DFT results

We ran PET-OMat-S (machine-learned potential) on BaCuGa₂ [#166] and found that its volume is 24.3 Å³/atom.
Measurements on LuBi2O4Cl (P4/mmm) find a volume of 16.18 Å³/atom (diffraction). We ran MACE-MPA-0 (machine-learned potential) on LuBi₂O₄Cl [#123] and found that its volume is 16.9 Å³/atom.
We ran DFT-LDA on ordered Cd₀.₂₅Zn₀.₇₅Te [#115] (biaxial ε∥ = -0.8%, (001) plane) and found that its volume is 29.1 Å³/atom.
Experimentally, Sc3InN (Pm-3m) has a volume of 17.60 Å³/atom (diffraction). When inverse perovskite Sc₃InN is calculated with rMS-RPBEl, the volume is 18.1 Å³/atom.